Simulation summary

| formula | space group | system | theory | volume per atom [Å³/atom] | experimental value |
|---|---|---|---|---|---|
| Ba₄Co | Pm3̄m, no. 221 | - | DFT-PBEsol | 42.8 | - |
| atokite (Pd₃Sn) | - | -2% isotropic strain within the (001) plane | vdW-DF-C09 | 15.6 | unstrained Pd3Sn (Pm-3m): volume 15.71 Å³/atom (diffraction) |
| ScB₆As₇ | R3, no. 146 | - | GFN1-xTB (tight binding) | 13.4 | - |
| Ag₂Cu₂O₃ | I4₁/amd, no. 141 | at p = 6 GPa | DFT-r2SCAN | 12.7 | Ag2Cu2O3 (I41/amd) at ambient pressure: volume 13.22 Å³/atom (diffraction) |
| NbAuIn | P6₃/mmc, no. 194 | - | DFT-HSE06 | 18.7 | - |
| zvyagintsevite (Pd₃Pb) | - | - | DFT-r2SCAN | 17.0 | volume 16.16 Å³/atom (diffraction) |
| Ca₃In₂As₄ | C2/m, no. 12 | - | PET-OMat-S (machine-learned potential) | 26.2 | - |
| yttrium chloride | Pmmn, no. 59 | - | vdW-DF | 28.4 | YCl3 (C2/m): volume 31.05 Å³/atom (diffraction) |
| N-niobium(V) oxide | - | -1.2% isotropic strain within the (001) plane | DFT-HSE06 | 13.7 | unstrained Nb2O5 (C2/c): volume 11.91 Å³/atom (diffraction) |
| ThRhP | F4̄3m, no. 216 | - | DFT-PBEsol | 21.3 | - |
| Zn₂SbTi₃O₈ | R3̄m, no. 166 | - | DFT-r2SCAN | 11.5 | - |
| Pb₂CGe | R3m, no. 160 | uniaxially strained by +0.75% along [0001] | DFT-r2SCAN | 25.3 | - |
| Mo₂As₃ | C2/m, no. 12 | +1.6% isotropic strain within the (001) plane | DFT-r2SCAN | 17.9 | - |
| chalcopyrite AgInSe2 | I-42d | -0.5% biaxial strain in the (110) plane | OFR2 | 27.3 | unstrained AgInSe2 (I-42d): volume 27.27 Å³/atom (diffraction) |
| Ti₁₂CO₃N₂ | Cmm2, no. 35 | at p = 5 GPa | DFT-r2SCAN | 12.1 | - |
| Ta₁₂RhAuSb₂ | Pmm2, no. 25 | -0.8% isotropic strain within the (001) plane | DFT-HSE06 | 17.6 | - |
| K₂TaBr₆ | Fm3̄m, no. 225 | - | DFT-r2SCAN | 32.0 | - |
| Gd2Au2In | P4/mbm | - | DFT-HSE06 | 24.3 | - |
| CaAs₂O₄ | I4/mmm, no. 139 | - | DFT-PBEsol | 12.8 | - |
| C₇H₁₃Cl₂N | P2₁2₁2₁, no. 19 | - | HSE06+D3(BJ) | 9.3 | volume 9.96 Å³/atom (293 K, diffraction) |
| Na2Cd2GeSn | P-6m2 | - | DFT-HSE06 | 24.0 | - |
| ZrNb₃Se₈ | R3̄m, no. 166 | +2.4% isotropic strain within the (0001) plane | rev-vdW-DF2 | 23.8 | - |
| BaCa₂Cu₂Ga₂ | R3̄m, no. 166 | - | DFT-PBEsol | 25.7 | - |
| distrontium iridium tetroxide | I4/mmm, no. 139 | - | SevenNet-l3i5 (machine-learned potential) | 14.3 | Sr2IrO4 (I41/acd): volume 13.89 Å³/atom (diffraction) |